Simulation summary

Crystal & Symmetry & Case & observed & Theory & Remark & Result \\
\hline
NbW$_2$B$_6$ & R-3m & - & - & DFT-PBEsol & - & formation energy -0.37 eV per atom \\
Rb$_2$PdSSe & Imm2 & (100) slab, film thickness 5.6 Å & - & DFT-r2SCAN & - & surface energy 0.73 J/m² \\
Rb$_2$K$_2$Zn$_2$SiGe & Amm2 & - & - & vdW-DF2 & - & shear modulus (Hill average) 6.50 GPa; Young's modulus (Hill average) 16.94 GPa; highest zone-centre vibration of the computed cell 281.6 cm⁻¹; Poisson's ratio (Hill average) 0.302; longitudinal speed of sound in a polycrystal 2.853 km/s; transverse speed of sound in a polycrystal 1.518 km/s \\
Sr$_3$Co$_2$O$_4$Cl$_2$ & I4/mmm & (101) slab, film thickness 11.4 Å & - & r²SCAN+rVV10 & - & magnetic moment 0.46 μB per atom \\
RbK2Ag3C6 & C2/m & - & - & DFT-r2SCAN & - & volume 24.9 Å³ per atom \\
WRh5 & P-62m & (10-10) surface, 8.1 Å film & - & DFT-r2SCAN & - & surface energy 2.82 J/m² \\
Sn$_6$SiO$_8$ & I-4m2 & lithium substituting for tin, on 1 of 12 sublattice sites & - & B1WC & doubtful & theoretical widest gap near the Fermi level 1.326 eV; net spin moment of the cell 0.500 μB; largest spin moment on one atom 0.043 μB \\
CoAu$_5$ & - & film, in (101) orientation,, ≈11-Å-thick layer, film plane {331} in the underlying cubic frame, outermost Au exchanged for Zn & - & DFT-r2SCAN & - & density of states within about 0.2 eV of the Fermi level 0.371 states/eV per atom; spin polarisation near the Fermi level -22.58 %; largest spin moment on one atom 2.163 μB \\
SrCaMgP$_2$ & Cmc2$_1$ & (110) slab, film thickness 8.2 Å & - & DFT-HSE06 & - & surface energy 1.09 J/m² \\
L12 Fe$_3$Ga & - & platinum substituting for iron, Pt doping level: 16.7% & - & DFT-r2SCAN & - & mean distance from the doped site to its 12 nearest neighbours 2.627 Å; change in volume per atom 6.041 % \\
TiW2Mn & P4/nmm & (100) surface, 4.3 Å film & - & DFT-PBEsol & - & surface energy 3.04 J/m² \\
ScIn$_2$GaO$_6$ & Cm & - & - & DFT-r2SCAN & - & theoretical widest gap near the Fermi level 2.725 eV; theoretical gap between filled and empty levels 2.725 eV \\
MgSc2Au2 & P4/mbm & - & - & DFT-PBEsol & - & density of states within about 0.2 eV of the Fermi level 0.837 states/eV per atom \\
delafossite AgInO2 & R-3m & Bi substituting for Ag, 1 in 7 & AgInO2 (R-3m): optical gap 2.1 eV (from a Tauc plot, at an unstated temperature, by diffuse reflectance, on a powder) & DFT-r2SCAN & - & theoretical widest gap near the Fermi level 0.743 eV; theoretical gap between filled and empty levels 0.000 eV \\
PNF$_2$ & Cmc2$_1$ & tin substituting for phosphorus, on 1 of 8 sublattice sites & - & r²SCAN+D3(BJ) & - & net spin moment of the cell 1 μB; largest spin moment on one atom 0.551 μB \\
RuWO$_5$ & Pmma & (110) slab, film thickness 4.0 Å & - & DFT-HSE06 & - & theoretical band gap 0.00 eV \\